Q: What does DFT-HSE06 give for Sn2SiGe3 [I-4m2]?
A: The calculated min. direct gap is 0.387 eV.

Task: estimate the DFT (LDA) result for Sb on the Sn site (site 1 of 3) in monoclinic ordered Sn0.3Ge0.6Si0.1 [Cm] (1 in 9).
Answer: density of states within about 0.4 eV of the Fermi energy 0.182 states/eV per atom

Task: estimate the DFT-HSE06 result for a sheet of Zr6PS9Te2 (middle pair).
Answer: valence band maximum below the vacuum level 6.34 eV

Task: estimate the DFT-PBEsol result for the (100) surface of Nb2CuSi2 [Immm] (7.3 Å film).
Answer: calculated band-gap energy 0.00 eV

Task: estimate the CHGNet 0.3.0 (machine-learned potential) result for tetragonal HfO6TaV [P42nm] (remark: without LO-TO splitting).
Answer: highest-frequency Γ mode without LO–TO splitting 778 cm^-1

Q: What does DFT-r2SCAN give for tetragonal hafnium diantimonide(101) [I4/mcm] (6.8 Å film)?
A: The work function φ is 4.49 eV.

Q: What does DFT-r2SCAN give for the (10-10) surface of InBiO2 [P63/mmc] (5.8 Å film) (remark: doubtful)?
A: The work function φ is 3.82 eV.

Q: What does DFT-PBEsol give for Cl on the Se site in tetragonal Se4Ti5 [I4/m] (1 in 12)?
A: The substitution energy E_sub is 0.64 eV.

Task: estimate the optB88-vdW result for tetragonal CaIn2Pd4(100) [P42/mnm] (7.8 Å film).
Answer: work function φ 4.04 eV

Q: What does DFT (LDA) give for tetragonal AgCu2Mg(100) [I4/mmm] (7.7 Å film) (remark: doubtful: the k-mesh, or the interpolation on it, may be too coarse)?
A: The work function φ is 3.93 eV.

Q: What does TASK give for a neutral Te vacancy (site 5 of 7) in HgZn6Te7 [P1] (28-atom cell)?
A: The calculated max. energy gap near EF is 1.896 eV and the calculated HOMO-LUMO gap is 1.896 eV.

Q: What does DFT-r2SCAN give for La on the Sr site (10-fold site) in tetragonal AlFO4Sr3 [I4/mcm] (1 in 12)?
A: The substitution energy E_sub is 1.89 eV.

Measurements on Bi2Se3 (R-3m) find a band gap of 0.29 eV.
Q: What does N12 give for trigonal bismuth selenide [P-3m1]?
A: The calculated band-gap energy is 0.61 eV.

Measurements on bulk BaN2Zr (P4/nmm) find a smallest direct gap of 1.99 eV (298 K, diffuse reflectance).
Task: estimate the HSE12s result for tetragonal BaN2Zr(100) [P4/nmm] (8.3 Å film).
Answer: calculated min. direct gap 2.267 eV

Task: estimate the DFT-PBEsol result for triclinic Ga5PbPdRu5 [P1] (far pair).
Answer: density of states within about 0.4 eV of the Fermi energy 0.542 states/eV per atom

Q: What does DFT-PBEsol give for a sheet of Sc2S3?
A: The E_vac − E_CBM is 5.12 eV.

Q: What does r2SCAN+rVV10 give for neutral antisite Al on the Co sublattice in tetragonal Al2Co [P4/mmm] (24-atom cell, Al-rich)?
A: The formation enthalpy is 1.36 eV.

Q: What does DFT-PBEsol give for the (101) surface of AgCu4 [P4/nmm] (10.7 Å film)?
A: The average nearest-neighbor distance is 2.483 Å, the film thickness (nucleus to nucleus) is 9.862 Å and the shortest interatomic distance d_min is 2.417 Å.

Q: What does r2SCAN+SOC give for neutral antisite Pt on the Al sublattice (5-fold site) in tetragonal Al6PtSr [P4/mmm] (32-atom cell)?
A: The density of states within about 0.4 eV of the Fermi energy is 0.307 states/eV per atom.

Q: What does r2SCAN+SOC give for the (11-20) surface of Ta3MoGa2C2 [P3m1] (7.7 Å film)?
A: The specific surface energy is 2.63 J m-2.

Q: What does optB88-vdW give for the (100) surface of Zr2Rh2In [P4/mbm] (3.7 Å film)?
A: The density of states within about 0.2 eV of the Fermi energy is 1.039 states/eV per atom.

Task: estimate the DFT-PBEsol result for orthorhombic K2O4PTl(100) [Imm2] (5.7 Å film).
Answer: specific surface energy 0.29 J m-2

Task: estimate the AM05 result for hexagonal Bi2SnZr6(10-10) [P-62m] (20.0 Å film).
Answer: density of states within about 0.2 eV of the Fermi energy 0.751 states/eV per atom

Q: What does SOGGA give for Se substituting for As (next to 1 Ca, 3 Y and 2 Zr) in CaY2ZrAs4 [P2/m] (1 in 16) (remark: doubtful: it includes the strain energy of another functional's geometry)?
A: The substitution energy E_sub is -1.05 eV.

Task: estimate the DFT-HSE06 result for Ti2Nb3N5 [C2/m] (remark: doubtful: it includes the strain energy of another functional's geometry).
Answer: ΔEf -1.37 eV atom⁻¹

Task: estimate the HSEsol result for neutral antisite Pd on the In sublattice in tetragonal Cu2InPd [P4/mmm] (32-atom cell).
Answer: density of states within about 0.4 eV of the Fermi energy 0.269 states/eV per atom

Task: estimate the HISS result for orthorhombic ordered Hf0.25Ti1.75N(010) [Imm2] (3.5 Å film).
Answer: work function φ 3.72 eV

Task: estimate the HISS result for monoclinic CoCu3(010) [C2/m] (7.4 Å film).
Answer: work function φ 4.24 eV

Task: estimate the DFT-r2SCAN result for tetragonal BrCl5PtTl2(100) [I4mm] (13.8 Å film).
Answer: valence band maximum below the vacuum level 7.15 eV

Task: estimate the DFT-PBEsol result for orthorhombic ordered Mg0.2Cd0.4Hg0.4Te(010) [Imm2] (9.2 Å film).
Answer: E_vac − E_CBM 4.07 eV

Task: estimate the DFT-r2SCAN result for tetragonal Ca2Rh [I4/mcm].
Answer: density of states within about 0.2 eV of the Fermi energy 0.551 states/eV per atom

Task: estimate the r2SCAN+SOC result for hexagonal InPtTh(10-10) [P-62m] (19.5 Å film) (remark: doubtful: it includes the strain energy of another functional's geometry).
Answer: specific surface energy 1.52 J m-2